Calculated properties

At the SevenNet-0 (machine-learned potential) level, rhombohedral AlGaSc₂O₆ (R3) shows a volume of 10.5 Å^3/atom.
According to LDA, a slab cut parallel to the (110) plane of Al₂NiCo (~10 Å thick, outermost Al replaced by In) has a near-Fermi-level density of states (DOS, window half-width ≈ 0.2 eV) of 0.530 states/eV per atom.
At the PBEsol level, MgZnGeO4 (Imma) shows an effective mass of electrons of 0.30 m₀.
At the PBE level, Cs4NaAgTa2S8 (F222) shows a direction-averaged hole mass mh (harmonic mean) of 2.173 m₀.
According to r2SCAN, Ti on the Al site (next to 4 P) in tetragonal Al₂PAs (P4̄m2) (1-in-16 replacement) has a substitution energy E_sub of 0.79 eV.
At the PBEsol level, a slab cut parallel to the (101) plane of PdPt (roughly 14 Å in thickness, corresponding to a {111} face of the cubic parent) shows a near-Fermi-level density of states (DOS, window half-width ≈ 0.2 eV) of 1.911 states/eV per atom.
At the PBE+rVV10L level, a slab cut parallel to the (112̄0) plane of yttrium diboride (thickness ≈ 12 Å) shows a workfunction of 3.03 eV.
At the PET-OMat-S (machine-learned potential) level, trigonal V₂CaAs₂ (P3̄m1) (remark: without LO-TO splitting) shows a highest Γ-point phonon frequency of 311 cm-1.
At the r2SCAN level, the (001) facet of high-pressure cubic palladium(II) fluoride (thickness t = 7.9 Å) (remark: doubtful: the cells may differ in a second way, such as a distortion that only some of them made, so their differences needn't come from the stated change) shows an EA of 6.17 eV.
According to LDA, NaCl-type hafnium carbide has a near-Fermi-level density of states (DOS, window half-width ≈ 0.4 eV) of 0.146 states/eV per atom.
At the PBE+D3 level, the (10-10) surface of hcp Zn (P63/mmc) (11.4 Å film) shows a workfunction of 4.16 eV. As measured, Zn (P63/mmc) has a work function of 4.3 eV (value at 0 K).
At the HSE06@PBE level, a sheet of As4SO2Se3 (remark: doubtful) shows an EA of 4.35 eV.
According to PBE, the (11-20) surface of TaAl (P-6m2) (7.3 Å film) has a specific surface energy of 2.10 J m⁻².
According to PBEsol, the (110) facet of rutile germania (P4₂/mnm) (thickness t = 12.5 Å) has a valence band maximum below the vacuum level of 7.92 eV.
At the PBE0@PBE level, the (112̄0) facet of rhombohedral ZnMgO₂ (R3m) (thickness t = 9.8 Å) shows a calculated band gap of 4.29 eV. In the lab, Mg0.5Zn0.5O (alloy) shows a band gap of 4.5 eV (film, metastable solid solution).
At the PBE level, monoclinic Hg₃CdSeSTe₂ (Cm) shows a theoretical density of 6.889 g/cm³, a mean nearest-neighbour distance of 2.692 angstrom, an a of 9.037 angstrom, a b-axis length of 9.033 angstrom, a lattice parameter c of 6.380 angstrom and a cell angle beta (conventional cell) of 90.16 deg.
At the PBE level, the (001) surface of Ni2Ge (Pnma) (7.3 Å film) shows a near-Fermi-level density of states (DOS, window half-width ≈ 0.2 eV) of 0.621 states/eV per atom.
According to MACE-MPA-0 (machine-learned potential), orthorhombic NbTaAsP (Imm2) has a volume of 16.5 Å^3/atom.
At the PBE+D3(BJ) level, a freestanding sheet of monoclinic Sn₂S₃Se (Cm) (number of layers: 1) shows an E_form of -0.40 eV atom⁻¹.
According to PW91, the (010) facet of orthorhombic BiCuTeSe (Pmc2₁) (thickness t = 8.7 Å) (remark: doubtful: it includes the strain energy of another functional's geometry) has a specific surface energy of 0.14 J m⁻².
According to r2SCAN, a neutral As-on-Rh antisite defect in orthorhombic RhCeAs (Pnma) (24-atom supercell) has a mean outward displacement of first-shell atoms from the defect site of 0.154 angstrom and a greatest distance moved by any host atom of 0.253 angstrom.
At the SCAN level, Li4SeS (P4/mmm) shows a volume of 16.7 Å^3/atom.
According to PBE+D3(BJ), monoclinic SnHf₃Se₂S₆ (C2/m) has an E_form of -1.28 eV atom⁻¹.
According to AM05, the (001) surface of rock-salt NaBr (Fm-3m) (11.9 Å film) has an EA of 1.72 eV. In the lab, NaBr (Fm-3m) shows an electron affinity of 0.4 eV (experimental parameter quoted from the review by Poole et al.).